Calculated properties

## hcp Al (P63/mmc), +1.5% shear strain between [1-100] and [11-20]
DFT-PBEsol results
strain energy: 0.371 meV/atom
τ: 0.344 GPa

## K2AgCoF6 (Fm-3m, #225)
DFT-PBEsol results
ΔHf: -2.0 eV atom⁻¹

## CdHgS2 (P3m1, #156), +2.4% equibiaxial strain in (10-10)
Stillinger-Weber (force field) results
strain energy: 10.50 meV/atom
mean in-plane stress σ∥ (positive = tensile): 2.767 GPa

## TiGeO4 (F-43m, #216), under 1.5 GPa
rigid-ion Morse (force field) results
lowest optical-branch frequency at the BZ center (negative for an imaginary mode): 54.49 1/cm

## FeRhPdSn (F-43m, #216), under 15 GPa
PET-OMat-S (machine-learned potential) results
mean atomic volume: 14 Å3/atom

## SiCO4 (Cc)
PBE0@PBE results
computed smallest direct gap: 9.717 eV

## InI (Cmcm)
DFT (r2SCAN) results
unit-cell parameter a: 4.880 Å
b-axis lattice constant: 12.89 Å
unit-cell edge length c: 4.817 Å
ρ_calc: 5.300 g/cc
average nearest-neighbour interatomic distance: 3.222 Å
minimum distance from I to its nearest neighbors: 3.222 Å
measured: a = 4.763, b = 12.781, c = 4.909 Å (diffraction, on the paper's own axes), density = 5.39 g/cm³ (orthorhombic, calculated from crystal structure)

## Cu2SnO3 (Cc, #9)
DFT-PBEsol results
remark: doubtful: the gap is so narrow that the bands may be inverted
electron effective mass: 2.65 m0

## ScTaMo2 (P2/m), +2% biaxial strain in the (001) plane
DFT-PBE results
unit-cell parameter a: 2.894 Å
b-axis lattice constant: 4.569 Å
unit-cell edge length c: 5.450 Å
ρ_calc: 9.736 g/cc
average nearest-neighbour interatomic distance: 2.797 Å
minimum distance from Ta to its nearest neighbors: 2.784 Å

## GST-124, sheet
DFT-PBE results
average two-dimensional elastic modulus E2D: 79.69 N/m

## CdHgSTe (P3m1, #156), +1.6% equibiaxial strain in (0001)
DFT-PBEsol results
relative change in the (0001) interplanar spacing: -1.297 %

## CaPbSn2Se6 (P4/mmm, #123)
DFT (LDA) results
mean atomic volume: 28 Å3/atom